DFT results

When trigonal In2Al4As4BiP [P3m1] (external pressure of 3 GPa) is calculated with GFN1-xTB (tight binding), the atomic volume is 23.5 Å³/atom.
When TaNbW2Si8 [Cmm2] (Cmm2 order with 50% unlike pairs) is calculated with PBEsol, the atomic volume is 13.9 Å³/atom.
We ran PBE on TiPtSi [Pnma] (on the lattice of TiNiSi) and found that its density of electronic states g(E) within roughly 0.4 eV on either side of the Fermi level is 0.341 states/eV per atom.
When cubic In4PN3 [P-43m] is calculated with LDA, the volumetric mass density is 6.429 g/cm3, the ⟨d_NN⟩ is 2.211 angstrom, the unit-cell parameter a is 5.161 angstrom and the average distance from the N site to its 4 nearest neighbors is 2.183 angstrom.
We ran r2SCAN on tetragonal NbVO4 [I4_1md] and found that its maximum local spin moment is 1.724 μB.
We ran PBEsol on hexagonal CaPt2Al9 [P6/mmm] ((0001) plane strained biaxially by +2%, remaining dimensions unchanged) and found that its density of electronic states g(E) within roughly 0.4 eV on either side of the Fermi level is 0.353 states/eV per atom.
When CaF2-type nickel disilicide (+1% strain applied along the [111] axis) is calculated with PBE, the atomic volume is 13.5 Å³/atom. As measured, unstrained NiSi2 (Fm-3m) has a volume of 13.17 Å³/atom (diffraction).
When trigonal ordered Sn0.25Si0.75 [P3m1] (+1.2% strain applied along the [1-100] axis) is calculated with r2SCAN, the unit-cell parameter a is 4.058 angstrom, the unit cell dimension c is 6.678 angstrom, the volumetric mass density is 3.566 g/cm3, the ⟨d_NN⟩ is 2.424 angstrom, the shortest Sn–X distance (X in the first shell) is 2.531 angstrom and the maximum first-shell Sn–neighbour separation r_max is 2.608 angstrom.
We ran GW (G₀W₀@PBE) on tetragonal ordered Cd0.5Zn0.5S [P-4m2] ((110) in-plane biaxial strain of -1%) and found that its computed minimum vertical band gap is 2.201 eV.
When rhombohedral CdZnSeTe [R3m] is calculated with PBE+D3, the computed energy band gap is 0.62 eV.
When trigonal CoPd2Ni [P3m1] is calculated with r2SCAN, the computed energy band gap is 0.00 eV.
We ran PET-OMat-S (machine-learned potential) on cubic LiMgPdHg [F-43m] and found that its minimum optical phonon frequency ω_min at the Γ point (imaginary modes negative) is 112.3 cm⁻¹.